rigid-ion Morse (force field) predicts that brookite (TiO2) ((100) in-plane biaxial strain of -1.5%) has an average volume per atom of 10.6 Å³ per atom. As measured, unstrained TiO2 (Pbca) has a volume of 10.72 Å³/atom (diffraction).
DFT (PBEsol) gives ordered Sn0.25Si0.25Ge0.5 (space group No. 156) an average volume per atom of 24.7 Å³ per atom.
PET-OMat-S (machine-learned potential) predicts that AgO (space group No. 131) ((001) in-plane biaxial strain of +1.5%) (remark: without LO-TO splitting) has a maximum zone-center phonon frequency (no LO-TO splitting) of 421 cm-1.
DFT (r2SCAN) predicts that PbLi2SiO4 (space group No. 47) (remark: doubtful: it includes the strain energy of another functional's geometry) has an enthalpy of formation of -1.79 eV/atom.
DFT (r2SCAN) predicts that Mo2VLiO8 (space group No. 15) has a magnetic moment of 0.17 μ_B/atom.
DFT (PBEsol) gives hexagonal GaInO3 ((0001) in-plane biaxial strain of +2%) an average volume per atom of 11.8 Å³ per atom. Experimentally, unstrained GaInO3 (P63/mmc) has a volume of 11.42 Å³/atom (diffraction).
DFT (LDA) predicts that Pb3HgSTe3 (space group No. 25) has a calculated band-gap energy of 0.23 eV.
MS2 gives ordered Zr0.25Ti0.75Se2 (space group No. 115) ((100) in-plane biaxial strain of -2%) an average DOS within approximately ±0.4 eV of the Fermi level of 0.347 states/eV per atom.
MS2 predicts that LiCoPO4 (space group I-4) has a magnetic moment of 0.43 μ_B/atom. As measured, LiCoPO4 (olivine, orthorhombic, Pnma) has a saturation moment per atom of 0.5143 μB (along b, pulsed-field magnetization).
DFT (PBE) gives ordered Si0.5Sn0.5 (space group No. 164) an average DOS within approximately ±0.2 eV of the Fermi level of 0.305 states/eV per atom and a Fermi-surface average of v_F of 4.272 10⁵ m/s.
rVV10 gives HfC (space group P3m1) an average volume per atom of 14.7 Å³ per atom.
DFT (r2SCAN) predicts that L1₂-ordered Pt3Ag has an average DOS within approximately ±0.2 eV of the Fermi level of 0.903 states/eV per atom.
WC predicts that AuIn4 (space group I4/mmm) has an average DOS within approximately ±0.2 eV of the Fermi level of 0.418 states/eV per atom.
DFT (LDA) gives HfSe2 (space group P63/mmc) (at 2 GPa) an average volume per atom of 22.3 Å³ per atom.
DFT (r2SCAN) gives zinc-blende GaAs (space group F-43m) an incompressibility of 73 GPa. In experiments on GaAs (F-43m), the bulk modulus is 74.8 GPa (zincblende).
DFT (PBEsol) predicts that Al6TaTi (space group No. 12) ((001) in-plane biaxial strain of +1%) has an average DOS within approximately ±0.2 eV of the Fermi level of 0.305 states/eV per atom, a strain energy of 2.363 meV atom⁻¹ and an average in-plane stress (tensile positive) of 2.493 GPa.
DFT (PBEsol) gives ScP2S4I (space group P4/mmm) an enthalpy of formation of -0.54 eV/atom.
SevenNet-l3i5 (machine-learned potential) gives TiHfLaLiO6 (space group No. 216) an average volume per atom of 12.7 Å³ per atom.
rev-vdW-DF2 gives GeBiSbTe4 (space group No. 160) an enthalpy of formation of -0.05 eV/atom.
CHGNet 0.3.0 (machine-learned potential) predicts that V2GaAlSe8 (space group No. 5) has an average volume per atom of 28.6 Å³ per atom.
GFN1-xTB (tight binding) predicts that Al3P2As (space group No. 156) has a softest optical mode frequency at q = 0 (negative if unstable) of 60.49 cm-1.
CHGNet 0.3.0+D3(BJ) (machine-learned potential) predicts that Zn8S2Se3Te3 (space group Pm) (-1.5% biaxial strain in the (001) plane) has an average volume per atom of 23.4 Å³ per atom.
DFT (PBE) predicts that W2Sr3O9 (space group No. 167) has a calculated band-gap energy of 3.39 eV.
SevenNet-l3i5 (machine-learned potential) predicts that CuO (space group No. 131) ((001) in-plane biaxial strain of +1.2%) has an average volume per atom of 11.3 Å³ per atom. When unstrained CuO (C2/c) is measured, the volume is 10.13 Å³/atom (diffraction).
DFT (PBE) predicts that Hf2S (space group P63/mmc) (at 8 GPa) has an average volume per atom of 18.4 Å³ per atom.
MACE-MPA-0 (machine-learned potential) predicts that MoSi (space group P213) has an average volume per atom of 14.6 Å³ per atom.
LAK predicts that CdBi2O4 (space group No. 139) (P = 4 GPa) has an average DOS within approximately ±0.2 eV of the Fermi level of 0.047 states/eV per atom.
vdW-DF gives Sn4PbS5 (space group No. 139) (remark: doubtful: the gap is so narrow that the bands may be inverted) an electron effective mass of 0.14 m0.
MACE-MPA-0 (machine-learned potential) predicts that NbTaNa2O6 (space group No. 225) has a longitudinal wave velocity of the polycrystalline aggregate of 7.629 km s⁻¹, a v_t (polycrystal) of 4.286 km s⁻¹ and a θ_D from elastic constants of 607.7 K.
DFT (PBE) predicts that monoclinic HfO2 (-1.5% uniaxial deformation along [100]) (remark: doubtful) has a shortest bond length from O to its first coordination sphere of 2.056 Å.
DFT (PBEsol) gives CrMoC2 (space group No. 194) ((0001) in-plane biaxial strain of -1%) a lattice strain perpendicular to the (0001) planes of 0.512 %.
DFT (PBEsol) gives FeCS3 (space group R-3c) a mass density of 4.204 g/cc, a ⟨d_NN⟩ of 1.808 Å, a cell length a of 5.336 Å, a c-axis lattice parameter of 15.77 Å and a mean distance between the S site and its first-shell neighbors of 1.698 Å.